HfP$_{2}$O$_{6}$F$_{2}$ [P$\bar{3}$m1, #164] was studied in r2SCAN+D4, where its theoretical density equals 4.14 g/cc and its formation energy ΔE$_{cp}$ relative to the most competing phases equals -32 meV/atom.
Within DFT (r2SCAN), Fe$_{5}$Al$_{3}$ [I4/mmm, #139] is found to have a volume per atom of 12.6 Å3/atom.
Within hybrid DFT (HSE06), zinc aluminum telluride [P2$_{1}$/m, #11] is found to have a theoretical smallest direct gap of 2.13 eV.
Experimentally, LiSi2BO6 (P21) has a volume of 11.12 Å³/atom (diffraction). Within DFT-PBE, LiSi$_{2}$BO$_{6}$ [C2, #5] is found to have a volume per atom of 11.2 Å3/atom.
Within r2SCAN+D4, Mo$_{3}$Te$_{3}$S [R$\bar{3}$, #148] is found to have a theoretical density of 6.82 g/cc, a formation energy ΔE$_{cp}$ relative to the most competing phases of 36 meV/atom and a N(E$_{F}$) of 0.64 per eV per atom.
Within DFT (r2SCAN), ReAl [P4/nmm] is found to have a bulk modulus K of 238 GPa.
Experimentally, CaMnBi2 (P4/nmm) has an ordered moment of 3.68 μB (single crystal, for Mn, 50 K, single-crystal neutron diffraction). CaMnBi$_{2}$ [P4/nmm, #129] was studied in DFT (r2SCAN), where its maximum local magnetic moment equals 4.26 μ_B, its μ_0M_s equals 0.00 T, its absolute value of the spin polarization at E$_{F}$ equals 0.0 % and its energy change from FM to the most stable non-FM ordering equals -260.2 meV per magnetic atom.
Within r2SCAN+U+rVV10, Li2MnBr4 [Cmmm] is found to have a theoretical density of 3.97 g/cc and a formation energy ΔE$_{cp}$ relative to the most competing phases of 0 meV/atom.
AcRhGe3 [I4mm] was studied in DFT (r2SCAN), where its theoretical density equals 8.79 g/cc, its formation energy ΔE$_{cp}$ relative to the most competing phases equals -69 meV/atom, its cohesive energy per atom equals 4.89 eV per atom and its N(E$_{F}$) equals 0.31 per eV per atom.
Ba$_{2}$CeTaO$_{6}$ [C2/m, #12] was studied in DFT (r2SCAN), where its net magnetization equals 0.10 Bohr magnetons per atom.
Na2NiFe2O5 [R3m] was studied in r2SCAN+U, where its theoretical density equals 4.72 g/cc and its formation energy ΔE$_{cp}$ relative to the most competing phases equals 42 meV/atom.
Within DFT (r2SCAN), dinickel boride [I4$_{1}$/amd, #141] is found to have a net magnetization of 0.00 Bohr magnetons per atom.
Within DFT (r2SCAN), CsCdP [P6$_{3}$/mmc, #194] is found to have a volume per atom of 32.8 Å3/atom.
Within r2SCAN+rVV10, Ba(OH)$_{2}$·H$_{2}$O [Pmc2$_{1}$, #26] is found to have a volume per atom of 10.4 Å3/atom.
NbWMo [Fmm2, #42] was studied in DFT (r2SCAN), where its net magnetization equals 0.00 Bohr magnetons per atom.
GeSb$_{3}$AsTe$_{4}$ [Cm, #8] was studied in r2SCAN+D4, where its net magnetization equals 0.00 Bohr magnetons per atom.